DFT results

Crystal & Space group & System & measured & Method & Remark & Result \\
\hline
Cd2Al2S2Se3 & P-3m1 & on the lattice of Mg2Al2S2Se3 & - & r²SCAN+D3(BJ) & - & average electron effective mass 0.30 m_0 \\
Au1 La1 O2 & P2/c, monoclinic & - & - & DFT-r2SCAN & - & enthalpy of formation -2.4 eV/atom \\
Co3 Ge1 & P63/mmc, hexagonal & - & - & PBEsol+SOC & - & magnetization M 0.8 μB per atom \\
C4 Ti1 W2 Zr1 & C2/m, monoclinic & +0.8% isotropic strain within the (001) plane & - & DFT-r2SCAN & - & density of states N(E) averaged over approximately EF ± 0.2 eV 0.313 states/eV per atom; strain energy 2.785 meV atom⁻¹; direction-averaged in-plane stress σip (positive for tension) 5.067 GPa \\
Co2 Fe4 Pd3 & C2/m, monoclinic & - & - & DFT-PBEsol & - & density 9.813 g/cm3; nearest-neighbor distance averaged over all atoms 2.505 Å; a-axis lattice constant 11.01 Å; lattice constant b 3.617 Å; unit-cell parameter c 5.898 Å; β (conventional cell) 107.9 deg \\
Al2 As1 Ga2 In2 N5 & C2, monoclinic & - & - & PET-MAD-S 1.6 (machine-learned potential) & - & Debye temperature from elastic wave velocities 498.6 K \\
Cd5 S3 Se3 Zn1 & P3m1, trigonal & - & - & TPSS & - & average electron effective mass 0.11 m_0 \\
δ-GaSe & P63mc, hexagonal & shear strain of +1.5% between the [1-100] and [11-20] directions & GaSe (P63mc): band gap 2.3 eV (film, 3 layers, 77 K, scanning tunnelling spectroscopy) & HSE06+D3(BJ) & - & computed smallest direct gap 1.847 eV \\
Ag1 Ga4 Ni1 & P4/mmm, tetragonal & under uniaxial strain of -1% in the [001] direction & - & DFT-r2SCAN & - & density of states N(E) averaged over approximately EF ± 0.2 eV 0.332 states/eV per atom; axial stress under uniaxial loading (tensile positive) -0.536 GPa \\
Ir1 Re3 & Pm-3m, cubic & - & - & DFT-HSE06 & - & density of states N(E) averaged over approximately EF ± 0.2 eV 0.549 states/eV per atom; mean carrier speed at the Fermi energy 7.223 10⁵ m/s \\
Co1 Fe5 Pt6 & Immm, orthorhombic & - & - & DFT-r2SCAN & - & cell volume per atom 14 Å³/atom \\
Sr7Bi3O2 & I4/mmm & - & - & MACE-MPA-0 (machine-learned potential) & - & G_Hill 18.25 GPa; Hill Young's modulus EH 46.78 GPa; C11 62.73 GPa; C12 24.40 GPa; C13 25.80 GPa; C33 47.02 GPa \\
C5 Fe1 O5 & C2/c, monoclinic & - & - & DFT (LDA) & - & computed energy gap 3.6 eV \\
I1 Ni1 O6 Rb1 & P312, trigonal & under 3 GPa pressure & - & HSE06+BSE & - & median energy of optical transitions 5.223 eV \\
Re3 Si1 & Fm-3m, cubic & - & - & DFT-PBEsol & - & bulk modulus K 335 GPa \\
Cd2 Mo1 O8 W1 & I-4, tetragonal & - & - & TPSS & doubtful: it includes the strain energy of another functional's geometry & enthalpy of formation -1.7 eV/atom \\
Ba1 Hf1 Li2 Se4 & I-42m, tetragonal & - & - & PET-OMAD-S (machine-learned potential) & - & cell volume per atom 26 Å³/atom \\
Co6 Cu1 Ta1 & P4/mmm, tetragonal & under uniaxial strain of +2% in the [001] direction & - & DFT-PBEsol & - & strain averaged over the two transverse directions -0.721 % \\
Pb1 Sn1 Te2 & P-1, triclinic & - & - & BEEF-vdW & - & computed energy gap 0.3 eV \\
Cr1 Ga2 O8 Te1 & Cmmm, orthorhombic & +2.4% isotropic strain within the (001) plane & - & SevenNet-0 (machine-learned potential) & - & cell volume per atom 11 Å³/atom \\
Al2 B4 Nb1 & Immm, orthorhombic & - & - & PBEsol+DMFT & - & computed energy gap 0.0 eV \\
Cd1 Mg4 S2 Se3 & Imm2, orthorhombic & - & - & DFT-PBEsol & - & enthalpy of formation -1.1 eV/atom \\
Al4 Co1 Cr3 & P4/mmm, tetragonal & - & - & PET-OMat-S (machine-learned potential) & - & enthalpy of formation -0.1 eV/atom \\
Ca1 O8 Rb2 Se2 & R-3m, rhombohedral & - & - & DFT-r2SCAN & doubtful & directionally averaged hole effective mass (harmonic mean) 4.918 m_0 \\